First-principles data

BaFe₂P₂ (I4/mmm) / r²SCAN / average volume per atom: 19.3 Å³/atom [measured: volume 18.35 Å³/atom (diffraction)]